{"formula": "Be4CdS5", "sg": "I-4m2", "xc": "MN15-L", "remark": "doubtful", "hole effective mass (harmonic mean over directions) [m_0]": 0.727}
{"formula": "Rb4PbP2", "sg": "R-3m", "xc": "PBEsol", "volume [Å³/atom]": 41.9}
{"formula": "CdIn2SnN4", "sg": "I-42m", "case": "on the lattice of CdIn2GeN4", "xc": "r²SCAN", "remark": "without LO-TO splitting", "highest-frequency Γ mode without LO–TO splitting [cm^-1]": 704}
{"formula": "Cs2K3NaH4F2", "sg": "C2", "xc": "LDA", "enthalpy of formation [eV atom⁻¹]": -1.04}
{"formula": "RhSi2", "sg": "Fm-3m", "xc": "HSE06", "volume [Å³/atom]": 14.8}
{"formula": "Au3Ag", "sg": "Pmm2", "case": "at p = 3 GPa", "xc": "PET-OMat-S (machine-learned potential)", "volume [Å³/atom]": 17.5}
{"formula": "ZrSn2S5Se", "sg": "P3m1", "xc": "HSE06+D3(BJ)", "theoretical minimum vertical band gap [eV]": 1.840, "hole effective mass (harmonic mean over directions) [m_0]": 0.630, "VRH shear modulus G [GPa]": 28.23, "VRH-averaged elastic modulus E [GPa]": 69.60, "elastic tensor component C11 [GPa]": 143.7, "elastic tensor component C12 [GPa]": 34.67}
{"formula": "YZr2Rh3", "sg": "P4/mmm", "xc": "r²SCAN", "N(E) within ~0.2 eV of EF [states/eV per atom]": 0.767}
{"formula": "SrAgCuGe2", "sg": "I-4m2", "xc": "AM05", "N(E) within ~0.2 eV of EF [states/eV per atom]": 0.317}
{"formula": "Sc3NiCu2", "sg": "P4/mmm", "case": "in the Sc3NiZn2 lattice", "xc": "MGGAC", "N(E) within ~0.2 eV of EF [states/eV per atom]": 0.696}
{"formula": "CdZn3Se2STe", "sg": "Cm", "xc": "PBEsol", "hole effective mass (harmonic mean over directions) [m_0]": 0.221, "VRH shear modulus G [GPa]": 23.71, "VRH-averaged elastic modulus E [GPa]": 62.79, "polycrystalline Poisson's ratio ν (Hill average)": 0.324, "longitudinal acoustic velocity (polycrystalline average) [km/s]": 4.120}
{"formula": "Ca2Nb2O7", "sg": "C2/m", "expt.": "Ca2Nb2O7 (phase not stated): band gap 4.3 eV (powder)", "xc": "HSE06", "theoretical VBM–CBM gap [eV]": 5.71}
{"formula": "MoAs2", "sg": "C2/m", "case": "C2 before optimization", "xc": "vdW-DF-C09", "remark": "doubtful: it includes the strain energy of another functional's geometry", "ΔE relative to C2/m [meV per atom]": -0.01}
{"formula": "V2H", "sg": "C2/m", "xc": "r²SCAN", "N(E) within ~0.2 eV of EF [states/eV per atom]": 0.698, "mean magnitude of the group velocity on the Fermi surface [10⁵ m/s]": 3.565, "unscreened plasma energy averaged over polarisation directions [eV]": 5.673, "direction-averaged resistivity scaling figure of merit (ρ0λ) [10⁻¹⁶ Ω m²]": 6.911}
{"formula": "Ta5Nb3", "sg": "P4/mmm", "xc": "HSE06", "N(E) within ~0.2 eV of EF [states/eV per atom]": 1.229}
{"formula": "Ti2TaZn", "sg": "P4/mmm", "xc": "PBEsol+DMFT", "theoretical VBM–CBM gap [eV]": 0.00}
{"formula": "Hg3Cd3SeTe5", "sg": "P3m1", "xc": "PBEsol", "elastic tensor component C44 [GPa]": 11.22, "polycrystalline Poisson's ratio ν (Hill average)": 0.358, "longitudinal acoustic velocity (polycrystalline average) [km/s]": 2.955, "transverse sound velocity vt of the polycrystalline aggregate [km/s]": 1.388, "Debye temperature derived from elastic moduli [K]": 144.4}
{"formula": "Rb2TeBr4", "sg": "I4/mmm", "xc": "GW (G0W0 from PBEsol)", "theoretical minimum vertical band gap [eV]": 3.935}
{"formula": "Mg2Si", "sg": "Fm-3m", "case": "at p = 3 GPa", "expt.": "Mg2Si (Fm-3m) at ambient pressure: highest zone-centre phonon 267 cm⁻¹ (at 300 K)", "xc": "LDA", "remark": "without LO-TO splitting", "highest-frequency Γ mode without LO–TO splitting [cm^-1]": 312}
{"formula": "MgAg2Cu", "sg": "I4/mmm", "case": "+2.4% biaxial strain in (110), no Poisson relaxation", "xc": "HSE06", "lowest zone-centre optic mode frequency (negative when imaginary) [cm^-1]": 75.77}
{"formula": "NaCl-type SnSe", "case": "under uniaxial strain of -4.5% in the [111] direction, other dimensions fixed", "xc": "PBEsol", "average distance from each atom to its closest neighbor [Å]": 2.926, "shortest Se–neighbor distance in the first coordination shell [Å]": 2.926, "maximum first-shell bond length around selenium [Å]": 2.926}
{"formula": "ZrCuZn2", "sg": "F-43m", "xc": "PET-OMAD-S (machine-learned potential)", "VRH shear modulus G [GPa]": 36.17, "VRH-averaged elastic modulus E [GPa]": 98.31, "elastic tensor component C11 [GPa]": 147.6, "elastic tensor component C12 [GPa]": 100.3, "elastic tensor component C44 [GPa]": 48.14, "polycrystalline Poisson's ratio ν (Hill average)": 0.359}
{"formula": "MgZn3S2Te2", "sg": "R3m", "xc": "PET-OMAD-S (machine-learned potential)", "lowest zone-centre optic mode frequency (negative when imaginary) [cm^-1]": 27.41}
{"formula": "CaZr2TeO8", "sg": "Cmmm", "xc": "HISS", "theoretical VBM–CBM gap [eV]": 5.17}